Simulation summary

Calculations on CuAu-I Al0.5Ga0.5As with DFT-PBEsol yield a calculated band gap E_g of 1.00 eV.

Calculations on a zinc substitutional on silicon in LaAlSi (I4_1md, no. 109) (sublattice concentration 1/10) with DFT-PBE (remark: doubtful: it includes the strain energy of another functional's geometry) yield a substitutional energy of 0.69 eV.

Calculations on a sheet of alpha-SnSe (Pnma) (1 layer) with r²SCAN+rVV10 yield an electron affinity of 3.26 eV. In the lab, SnSe (orthorhombic (GeS-type, Pnma)) shows an electron affinity of 4.03 eV ((100) face, photoemission plus optical absorption).

Calculations on a germanium substitutional on gallium (4-fold site) in GaVC2 (P3m1, no. 156) (sublattice concentration 1/8) with DFT-r2SCAN yield a substitutional energy of -0.35 eV.

Calculations on a neutral N interstitial in Ge3N4 (I-43d) (28-atom cell, Ge-rich) with MACE-MPA-0+D3(BJ) (machine-learned potential) yield a defect formation energy of 3.56 eV.

Calculations on a neutral magnesium vacancy in hcp Mg (P6_3/mmc, no. 194) (36-atom supercell) with DFT-r2SCAN yield a DOS within ~0.4 eV of E_F of 0.369 states/eV per atom.

With LAK, we obtain for a free-standing 2D crystal of ordered Sn0.5Ge0.5SeS an ionization potential of 6.37 eV.

Calculations on neutral selenium on the tellurium site (site 3 of 3) in a sheet of BiSb3Se3Te3 (20-atom supercell, referenced to the pure elements) with PBEsol+D3(BJ) yield a defect formation energy of -0.26 eV.

With DFT-r2SCAN, we obtain for the (110) facet of CoFe (Pm-3m, no. 221) (film 4.0 angstroms in thickness) a DOS within ~0.2 eV of E_F of 0.633 states/eV per atom, a near-E_F spin polarization of -61.84 % and a max. atomic spin moment m_s of 3.010 μ_B.

With DFT-r2SCAN, we obtain for the (100) surface of ε-Cu3Sn (Pmmn) (4.3 Å film) a work function Φ of 4.60 eV.

With DFT-PBEsol, we obtain for a zinc substitutional on gallium in AuGaO2 (P6_3/mmc, no. 194) (25% Zn substitution) a DOS within ~0.4 eV of E_F of 0.256 states/eV per atom.

With DFT-PBEsol, we obtain for Si12CN15 (P3, no. 143) a lattice parameter a of 7.811 Å and a unit cell dimension c of 5.638 Å.

Calculations on a neutral vacancy on the molybdenum sublattice in MoRe (R-3m, no. 166) (32-atom host supercell, Mo-rich regime) with DFT-PBE yield a defect formation energy of 2.22 eV.

With PET-OMat-S (machine-learned potential), we obtain for the (001) facet of NbWMo (Cmcm, no. 63) (film 11.4 angstroms in thickness) a surface formation energy of 2.76 J/m^2.

With PET-MAD-S 1.6 (machine-learned potential), we obtain for the (101) facet of ordered W0.5Mo0.5Si2 (P4/mmm, no. 123) (film 8.9 angstroms in thickness) a surface formation energy of 2.37 J/m^2.

Calculations on a free-standing 2D crystal of MgP2SnS6 (C2, no. 5) (1-layer-thick film) with rev-vdW-DF2 yield an electron affinity of 4.00 eV.